Computed values

Within HSE06+D3, C4H11NO2Te (space group Pmn2_1) is found to have an effective mass of electrons of 0.97 m_e.
GeSc2Te4 (space group R3m) was studied in r2SCAN+rVV10, where its volume equals 29.4 Å³/atom.
TiTaCo4Ir2 (space group Pmm2) was studied in LDA, where its density of states within about 0.2 eV of the Fermi energy equals 0.910 states/eV per atom and its largest atomic spin magnetic moment equals 0.000 Bohr magnetons.
Sr2IrCd2 (space group C2/m) was studied in PBEsol, where its calculated E_gap equals 0.00 eV.
Within PBEsol, TaGe (space group Fm-3m) is found to have a second-order elastic constant C44 of 27.95 GPa, a ν_VRH of 0.326, a speed of sound (longitudinal, polycrystalline) of 4.603 km/s, a transverse sound velocity vt of the polycrystalline aggregate of 2.339 km/s and a Debye temperature ΘD from the average sound velocity of 300.3 K.
VInO3 (space group P6_3/mmc) (on the lattice of VGaO3) was studied in LDA, where its magnetic moment per atom equals 0.40 μ_B/atom.
Within rev-vdW-DF2, Ti2Sn2S5Se3 (space group P3m1) is found to have a volume of 22.3 Å³/atom.
Within PBEsol+SOC, Ca2MnI6 (space group P-31m) (at 1 GPa) is found to have a largest atomic spin magnetic moment of 4.352 Bohr magnetons and a magnitude of the largest atomic orbital magnetic moment of 0.025 Bohr magnetons.
BaTa4C6 (space group P4/mmm) (+2% uniaxial strain along [110], other dimensions held) was studied in r2SCAN+rVV10, where its density of states within about 0.4 eV of the Fermi energy equals 0.490 states/eV per atom.
UPdBi2 (space group P4/nmm) was studied in BLYP (remark: doubtful: it includes the strain energy of another functional's geometry), where its E_form equals -0.10 eV atom⁻¹.
Within LDA, barium chromate(V) (Ba3Cr2O8) (space group R-3m) (+1.5% biaxial strain in the (10-10) plane) is found to have a volume of 15.0 Å³/atom. Experimentally, unstrained Ba3Cr2O8 (R-3m) has a volume of 15.68 Å³/atom (296 K, diffraction).
Ta4TeS7 (space group R3m) was studied in HSE06, where its calculated E_gap equals 0.00 eV.
YClAt2 (space group R3m) (on the lattice of LaClAt2) was studied in HSE06+D3, where its calculated direct band gap equals 2.634 eV and its mh* (harmonic average over directions) equals 0.590 m_e.
Within HSE06, Cu2HgGeS2Te2 (space group Fmm2) (remark: doubtful: it includes the strain energy of another functional's geometry) is found to have an E_form of -0.26 eV atom⁻¹.
In3Au2Co2Sb3 (space group P3m1) was studied in HSE06, where its lowest zone-center optical phonon frequency (negative if imaginary) equals 33.04 cm-1.
LaYAg3Zn (space group Cm) was studied in r²SCAN, where its E_form equals -0.33 eV atom⁻¹.
strontium hafnium oxide (SrHfO3) (space group I4/mcm) (on the lattice of SrTiO3) was studied in PBEsol (remark: without LO-TO splitting), where its highest optical phonon frequency at Γ equals 1002 cm-1.
Al4NbC5 (space group I4/m) was studied in SevenNet-l3i5 (machine-learned potential), where its bulk modulus B equals 209 GPa.
ZrSi2-type hafnium digermanide was studied in LAK, where its density of states within about 0.2 eV of the Fermi energy equals 0.269 states/eV per atom.
Within HSE06, Sc2CoAlO6 (space group R3) is found to have a calculated E_gap of 4.30 eV.
CsLiIrCl6 (space group P312) was studied in MACE-MPA-0 (machine-learned potential), where its second-order elastic constant C44 equals 6.75 GPa, its ν_VRH equals 0.323, its speed of sound (longitudinal, polycrystalline) equals 2.637 km/s, its transverse sound velocity vt of the polycrystalline aggregate equals 1.347 km/s and its Debye temperature ΘD from the average sound velocity equals 140.9 K.
CdSr2MnO5 (space group Immm) was studied in PBEsol (remark: not the ground state), where its magnetic moment per atom equals 0.33 μ_B/atom.
V4TiC5 (space group R-3m) (+2% biaxial strain in the (0001) plane) was studied in r²SCAN, where its a equals 3.014 Å, its cell parameter along the c axis equals 35.82 Å, its mass density equals 5.510 g/cm3, its mean NN distance equals 2.099 Å, its shortest bond length from C to its first coordination sphere equals 2.077 Å and its longest C bond length in the first coordination shell equals 2.148 Å.
Within r²SCAN, CoAg3Cu4 (space group P2/m) is found to have a magnetic moment per atom of 0.24 μ_B/atom.
sodium lanthanum titanate (NaLaTi2O6) (space group P4/mmm) was studied in LDA (remark: doubtful: it includes the strain energy of another functional's geometry), where its E_form equals -3.39 eV atom⁻¹.
Within PBEsol, CoNiSn (space group F-43m) (remark: not the ground state) is found to have a bulk modulus B of 136 GPa.
Within r²SCAN, alpha-elemental boron (space group R-3m) (-1.6% uniaxial strain along [11-20]) is found to have a mh* (harmonic average over directions) of 0.268 m_e, a strain energy Es of 2.733 meV atom⁻¹ and a tension-positive uniaxial stress of -7.594 GPa. In the lab, unstrained B (β-rhombohedral, R-3m) shows a hole mass of 1.8 m_e.
Within G0W0+BSE, Pb2YSbO6 (space group Fm-3m) is found to have a R at 589 nm of 22.34 % and a 589 nm refractive index of 2.793.
Within SevenNet-0 (machine-learned potential), MgTiN2 (space group R-3m) is found to have a bulk modulus B of 178 GPa.
Within PBEsol, CaLaAgS2Se (space group Cmcm) is found to have a calculated direct band gap of 1.678 eV.
Within LDA, GeH4 (space group C2/c) (remark: doubtful: it relaxed to a cell whose proportions differ from the given one's by over 8%) is found to have a relative total energy (P212121 phase taken as zero) of 115.6 meV atom⁻¹.
Within HSE06, CdHg2ZnTe4 (space group I-4) (-0.8% biaxial strain in the (001) plane) is found to have a volume of 33.4 Å³/atom.